Simulation summary

- CuGaCl₄ (C2/m, #12): PBE+D3(BJ) calculated Eg 0.73 eV
- ZrTa₃Si₂ (Pmc2₁, #26), (001) biaxial strain, ε = +1.5%: PBE V/N 17.3 Å³/atom
- W2Se3Te (P-6m2), P3m1 order with 15% unlike pairs: PET-MAD-S 1.6+D3(BJ) (machine-learned potential) formation enthalpy -0.47 eV/atom
- TiSiC₂ (P6₃mc, #186), +3% (0001) biaxial strain, out-of-plane dimension fixed: PBE calculated lowest direct bandgap 1.090 eV
- nitratine (NaNO3) (R-3c), at 3 GPa: PBE (remark: without LO-TO splitting) highest Γ-point phonon frequency 1394 1/cm; vs experiment: NaNO3 (R-3c): highest zone-centre phonon = 1384 cm⁻¹ (powder, film, micro-Raman)
- ScAlO₃ (R32, #155), under uniaxial strain of +2% in the [0001] direction, other dimensions fixed: PBEsol strain energy 3.629 meV per atom, uniaxial tensile stress (negative in compression) 6.236 GPa
- Ca₂Pb₃Sn₃ (P-4m2, #115): PBEsol formation enthalpy -0.41 eV/atom
- In3PAsBi (Pm): PBE V/N 31.8 Å³/atom
- W2MoReTe8 (Pm): PBE+D3(BJ) mean density of states in a window of roughly ±0.4 eV centred on EF 0.391 states/eV per atom
- Ni₄GeSi₃ (R3, #146), +3% (10-10) biaxial strain, out-of-plane dimension fixed: LDA mean density of states in a window of roughly ±0.2 eV centred on EF 0.403 states/eV per atom
- Li₂CoTiO₄ (P2/m, #10): PBE magnetic moment 0.12 μ_B/atom
- CsRbAl₂BrCl₅ (Imm2, #44): PBEsol (remark: doubtful) average electron effective mass 0.37 mₑ
- HfSn₃O₆ (P4/mmm, #123): r2SCAN0 calculated lowest direct bandgap 3.765 eV
- WMoTe₄, nanosheet: HSE06@PBE calculated Eg 1.53 eV
- MgInAlO₄ (Imma, #74), -1% uniaxial strain parallel to [001]: BLYP V/N 12.0 Å³/atom
- Heusler MnFe₂Al (Fm-3m, #225): LDA (remark: not the ground state) Fermi-surface average of vF 1.108 10⁵ m/s, maximum site-projected spin moment 1.969 μ_B
- awaruite (Ni₃Fe): PBEsol (remark: without LO-TO splitting) highest Γ-point phonon frequency 286 1/cm
- InGa3Se4 (P3m1): PBE0 calculated Eg 2.05 eV
- fcc Ir (Fm-3m): SCAN bulk modulus B0 406 GPa; vs experiment: bulk modulus = 358 GPa (fcc)
- TiRh₂CuAl₈ (Cmmm, #65), +1.5% uniaxial strain parallel to [001]: PBE mean density of states in a window of roughly ±0.4 eV centred on EF 0.389 states/eV per atom, strain energy 2.167 meV per atom, uniaxial tensile stress (negative in compression) 2.716 GPa
- Mo₂S₃Se, nanosheet: HSE06 (remark: doubtful) IP 6.40 eV
- SnBrI, sheet, on the lattice of PbBrI: PBE+D3(BJ) calculated lowest direct bandgap 2.634 eV
- Sc2MnSe4 (Fd-3m), -4.5% uniaxial strain along [001]: PBEsol (remark: doubtful: the gap is so narrow that the bands may be crossed or inverted) calculated Eg 0.06 eV
- β-Ga₂Se₃ (Cc, #9): LDA mean first-shell distance ⟨R⟩ for the Se site 2.411 Å
- VO (I4/mmm, #139): MACE-MPA-0 (machine-learned potential) V/N 11.0 Å³/atom; vs experiment: VO (Fm-3m): volume = 8.57 Å³/atom (diffraction)
- GeSiN₂ (R3m, #160), +2% (0001) biaxial strain, out-of-plane dimension fixed: PBE+D3(BJ) average nearest-neighbor distance 1.833 Å, minimum distance from Ge to its nearest neighbors 2.032 Å, d_max from Ge to its first coordination shell 2.032 Å
- Cd₂ZnS₂Se (P3m1, #156), +3.6% uniaxial strain parallel to [11-20]: PBE V/N 25.5 Å³/atom
- MgZnO2 (R3m), +1.2% biaxial strain in the (0001) plane: PBEsol lattice strain Δd/d0 of the (0001) planes -0.894 %
- Sr2CaTi2O7 (I4mm), +1.5% uniaxial strain along [001], other dimensions held: r2SCAN calculated Eg 2.27 eV
- Be₂YN₂Cl (P-6m2, #187): SevenNet-l3i5+D3(BJ) (machine-learned potential) elastic constant C44 36.72 GPa, Poisson's ratio from the Hill-averaged bulk and shear moduli 0.333, longitudinal sound speed in the polycrystalline material 7.177 km/s, aggregate shear-wave velocity VS 3.591 km/s, Debye temperature from elastic constants 529.9 K
- ThTi2O6 (C2/m), +2% uniaxial strain along [001]: r2SCAN length of lattice vector a 9.875 Å, b 3.801 Å, c 7.190 Å, D_calc 6.000 g cm⁻³, average nearest-neighbor distance 1.941 Å, minimum distance from Th to its nearest neighbors 2.325 Å; vs experiment: ThTi2O6 (C2/m): a = 9.822, b = 3.824, c = 7.036 Å (on the paper's own axes); unstrained ThTi2O6 (C2/m): density = 6.08 g/cm³ (synthetic, solid-state reaction at 1610 C, X-ray diffraction)
- cubic HfO₂ (Fm-3m, #225): PW91 hole eff. mass (directional harmonic avg.) 0.726 mₑ